First-principles data

- In-Au-Ag compound In2Au2Ag (P-3m1): MACE-MPA-0 (machine-learned potential) (remark: without LO-TO splitting) top optical phonon 139 cm⁻¹
- La-Ag-Cu compound La2AgCu3 (Pmm2): PBEsol density of states within about 0.2 eV of the Fermi level 0.645 states/eV per atom, shear modulus (Hill average) 19.28 GPa, Young's modulus (Hill average) 53.13 GPa, Drude plasma energy (mean over directions) 4.684 eV, resistivity times mean free path, ρλ (mean over directions) 12.69 10⁻¹⁶ Ω m², Poisson's ratio (Hill average) 0.378
- Cs2PdF3Cl (Amm2): PET-MAD-S 1.6+D3(BJ) (machine-learned potential) volume 25.3 Å³ per atom
- Lu2OSeF2 (R-3m), +2% (11-20) biaxial strain, out-of-plane dimension fixed: SevenNet-l3i5 (machine-learned potential) energy relative to the unstrained cell 8.588 meV/atom, mean in-plane stress, positive in tension 4.383 GPa
- silver aluminum sulfide (AgAlS2) (Pna21), at 4 GPa: PET-MAD-S 1.6 (machine-learned potential) volume 20.2 Å³ per atom [measured: AgAlS2 (P3m1) at ambient pressure: volume = 18.14 Å³/atom (diffraction)]
- Hf3TaSe6Te2 (P2/m): HSE06+D3(BJ) calculated band gap 0.00 eV
- Mg3CdGe8 (R-3m): PBEsol transverse speed of sound in a polycrystal 2.113 km/s, elastic Debye temperature 255.1 K
- hafnium gallium nitride (Hf2GaN) (R3m): PBEsol energy of formation -1.20 eV per atom
- ZnHfO3 (R-3): PBEsol elastic constant C44 26.64 GPa, highest zone-centre vibration of the computed cell 655.2 cm⁻¹, Poisson's ratio (Hill average) 0.391, longitudinal speed of sound in a polycrystal 5.118 km/s, transverse speed of sound in a polycrystal 2.168 km/s, elastic Debye temperature 323.8 K
- MgNb2Si2 (P4/mbm): HSE06 density of states within about 0.2 eV of the Fermi level 0.452 states/eV per atom
- zinc-blende BP (F-43m), sheared by +3% between the [110] and [001] axes: AM05 (remark: without LO-TO splitting) top optical phonon 842 cm⁻¹ [measured: unstrained BP (zinc blende, F-43m): highest zone-centre phonon = 794 cm⁻¹ (300 K, Raman scattering)]
- barium lanthanum zinc silicide (BaLaZn2Si2) (P-3m1): PBEsol energy of formation -0.53 eV per atom